Calculated properties

Calculations on Zn3Hg3Cs4Si2Se12 (C2/c) with HSE06 hybrid DFT yield a calculated bandgap of 2.24 eV. With HSE06 hybrid DFT, we obtain for MoO3 (Pmc21) a calculated bandgap of 2.73 eV. When MoO3 (Pnma) is measured, the optical gap is 3.05 eV (approximate). Calculations on Fe2SrOS2 (Pmmn) with HSE06 hybrid DFT yield a calculated bandgap of 2.50 eV. Calculations on Ag2ZnSnS4 (I-42m) with HSE06 hybrid DFT yield a calculated bandgap of 1.40 eV. With DD-RSH-CAM with spin-orbit coupling, we obtain for GaBe2LiSe4 (I-4) a calculated bandgap of 3.55 eV. Calculations on AlIn3F6 (R-3) with HSE06 hybrid DFT yield a calculated bandgap of 2.90 eV. With r2SCAN meta-GGA, we obtain for Sc3Ag3YNaSe8 (R-3m) a calculated bandgap of 1.43 eV. Calculations on SnAlF5 (P2_1/c) with TASK yield a calculated bandgap of 6.59 eV. Calculations on Pd2CuRb2S4 (Fmmm) with HSE06 hybrid DFT yield a calculated bandgap of 1.49 eV. With r²SCANh, we obtain for Al2GeTe (I-42d) a calculated bandgap of 1.77 eV. With r2SCAN meta-GGA, we obtain for Nb3NiBiPb3O13 (Cc) a calculated bandgap of 0.90 eV. With r²SCAN+rVV10, we obtain for InGaSe3 (P61) a calculated bandgap of 1.84 eV. Calculations on Ge3SiO8 (Immm) with HSEsol yield a calculated bandgap of 4.77 eV. With DFT (PBEsol), we obtain for WV3 (R-3m) a calculated bandgap of 0.00 eV. Calculations on TiZnCs2O4 (P2_1) with DD-RSH-CAM with spin-orbit coupling yield a calculated bandgap of 7.39 eV. With HSE06 hybrid DFT, we obtain for Al3GaMg2C4 (P-3m1) a calculated bandgap of 2.36 eV. With HSE06 hybrid DFT, we obtain for NbTaNa2O4 (P-6m2) a calculated bandgap of 2.05 eV. With HSE06 hybrid DFT, we obtain for kesterite ZnCu2GeS4 a calculated bandgap of 2.00 eV. As measured, ZnCu2GeS4 (I-4) has a band gap of 2.25 eV (single crystal, spectroscopic ellipsometry at room temperature). Calculations on NdPO4 (I41/amd) with HSE06 hybrid DFT (remark: 4f levels left out) yield a calculated bandgap of 7.38 eV. Calculations on GaGe2SbTe6 (P1) with r²SCAN+rVV10 yield a calculated bandgap of 0.50 eV. Calculations on calcite-type ScBO3 (R-3c) with HSE06 hybrid DFT yield a calculated bandgap of 6.34 eV. Calculations on Sc4Ca2O7 (P-1) with r2SCAN meta-GGA yield a calculated bandgap of 0.00 eV. With HSE06 hybrid DFT, we obtain for LaGa(BO3)2 (R-3) a calculated bandgap of 6.75 eV. With r2SCAN meta-GGA, we obtain for Al2CO (Pna2_1) a calculated bandgap of 3.34 eV. Calculations on LiK2AsO4 (P2_1) with HSE06 hybrid DFT yield a calculated bandgap of 5.77 eV. With optB86b-vdW, we obtain for Bi2Te3-type In2Te3 a calculated bandgap of 0.00 eV. In experiments on In2Te3 (sphalerite, high-temperature, F-43m), the band gap is 1.0 eV (298 K, approximate). With r2SCAN meta-GGA, we obtain for BAs3O6 (P21) a calculated bandgap of 4.60 eV. With r2SCAN meta-GGA, we obtain for AgOsMg2 (Fm-3m) a calculated bandgap of 0.00 eV. Calculations on GeSiC2 (P3m1) with DD-r²SCANH with spin-orbit coupling yield a calculated bandgap of 3.41 eV. With HSE06 hybrid DFT, we obtain for C (Immm) a calculated bandgap of 1.36 eV. As measured, C (phase not stated) has a band gap of 5.2 eV. Calculations on anatase-type SnO2 with G0W0 with spin-orbit coupling yield a calculated bandgap of 3.93 eV. In experiments on SnO2 (tetragonal, P42/mnm), the band gap is 3.6 eV. Calculations on COF2 (Cmcm) with HSE06 hybrid DFT yield a calculated bandgap of 8.05 eV.